* tetragonal TaNbCo₅Ni in P4/mmm, neutral V_Ni defect, 32-atom cell: r2SCAN meta-GGA mean outward shift of the defect site's first shell of neighbours -0.022 Å, largest shift of a host atom 0.089 Å
* monoclinic CdHg₃Mg₄S₂Se₆ in Cm: PET-OMAD-S (machine-learned potential) formation energy -0.76 eV/atom
* rhombohedral In₃AlP₄(112̄0) surface in R3̄m, 7.6 Å film: MS-PBEl theoretical band gap 0.00 eV; vs experiment: In3AlP4 (alloy, P63mc): band gap 2.05 eV (nanostructure, 300 K, cathodoluminescence)
* triclinic Pb₈STe₇ in P1̄, Sn_Pb defect (site 2 of 4), 1 in 16: HISS (remark: doubtful: the cells may differ in a second way, such as a distortion that only some of them made, so their differences needn't come from the stated change) theoretical widest gap near the Fermi level 1.184 eV, theoretical gap between filled and empty levels 1.184 eV
* CaRu2C2 in I4/mmm, (100) surface, 3.8 Å film: HSE06 hybrid DFT theoretical band gap 0.00 eV
* hexagonal AlB₂ in P6/mmm, Au_Al defect, 1 in 24: HSE06 hybrid DFT density of states within about 0.4 eV of the Fermi level 0.117 states/eV per atom
* tetragonal MgY₂ in P4/mmm, Zr_Y defect (13-fold site), 1 in 16: PET-OMat-S (machine-learned potential) substitution energy 0.46 eV
* cubic perovskite SrSiO₃, Bi_Si defect, 1 in 8: r2SCAN meta-GGA lattice constant a 3.873 Å, mean distance from the doped site to its 6 nearest neighbours 2.326 Å, change in volume per atom 18.70 %